Calculated properties

## CrAu2Pd (P4/mmm)
r²SCAN results
magnetization M: 1.07 Bohr magnetons per atom

## tetragonal Fe3CoMn2 (P4/mmm, tetragonal), at 10 GPa
BEEF-vdW results
remark: doubtful
magnetization M: 0.55 Bohr magnetons per atom

## rhombohedral Ba2SrRe2O8 (R-3m, rhombohedral)
optB88-vdW results
remark: not the ground state
magnetization M: 0.31 Bohr magnetons per atom

## orthorhombic CuSiSO2 (Pmc21, orthorhombic), at 1 GPa
PBEsol+D3 results
remark: doubtful: the run may have ended in a false, metastable or unconverged electronic or spin state
magnetization M: 0.00 Bohr magnetons per atom

## CrMn2Ru (Fm-3m), on the lattice of CrMn2Ni
LDA results
remark: doubtful: a control may not isolate what it is meant to, or may not be quite as described
magnetization M: 0.00 Bohr magnetons per atom

## cubic Mn2FeSn (F-43m, cubic)
HSE06 results
magnetization M: 2.84 Bohr magnetons per atom
experiment: Mn2FeSn (alloy, P63/mmc): saturation moment per atom 1.045 μB (5 K, neutron powder diffraction)

## cubic Sc4FeRu3 (Im-3m, cubic)
WC results
magnetization M: 0.21 Bohr magnetons per atom

## orthorhombic MgMnAl (Pmmm, orthorhombic)
PBEsol results
magnetization M: 0.76 Bohr magnetons per atom

## trigonal SrCu2F6 (P-31m, trigonal), on the lattice of SrNi2F6
PBEsol results
magnetization M: 0.22 Bohr magnetons per atom

## cubic NbAgCo4 (F-43m, cubic)
LDA results
remark: doubtful
magnetization M: 0.39 Bohr magnetons per atom

## FrRuCl2F4 (P-1)
LDA results
remark: not the ground state
magnetization M: 0.38 Bohr magnetons per atom

## CdVO3 (Cmcm)
SOGGA results
magnetization M: 0.20 Bohr magnetons per atom
experiment: CdVO3 (Pnma): net moment 0.2 μB/atom (roughly, at 2 K, by SQUID magnetometry, on a polycrystal)

## trigonal BaNiZnF6 (P312, trigonal)
TASK results
magnetization M: 0.22 Bohr magnetons per atom

## tetragonal Sc2VAlN (P4/mmm, tetragonal)
LDA results
magnetization M: 0.10 Bohr magnetons per atom

## rhombohedral NiSnO3 (R-3, rhombohedral)
LDA+U results
magnetization M: 0.40 Bohr magnetons per atom

## tetragonal Ca2La4Mn2ON (I4/mmm, tetragonal)
TPSS results
magnetization M: 0.75 Bohr magnetons per atom

## orthorhombic CsKFeGeTe4 (I222, orthorhombic)
PBEsol+SOC results
magnetization M: 0.50 Bohr magnetons per atom

## γ′-TiCo3, -3.6% biaxial strain in the (111) plane, other dimensions held
MN15-L results
remark: doubtful
magnetization M: 0.68 Bohr magnetons per atom

## monoclinic OsHCl6 (C2/m, monoclinic), at 2 GPa
HSE06+D3(BJ) results
magnetization M: 0.00 Bohr magnetons per atom

## tetragonal HfAl2Mn3 (P4/mmm, tetragonal)
HSE06 results
magnetization M: 1.84 Bohr magnetons per atom

## hexagonal SnFe3Ge2 (P6/mmm, hexagonal)
HISS results
magnetization M: 1.34 Bohr magnetons per atom

## monoclinic V4Se3S5 (Cm, monoclinic)
rVV10 results
magnetization M: 0.21 Bohr magnetons per atom

## tetragonal CoAu3 (P4/mmm, tetragonal)
LDA results
remark: not the ground state
magnetization M: 0.40 Bohr magnetons per atom

## orthorhombic VIn3O4Cl4 (Fmm2, orthorhombic)
r²SCAN0 results
magnetization M: 0.17 Bohr magnetons per atom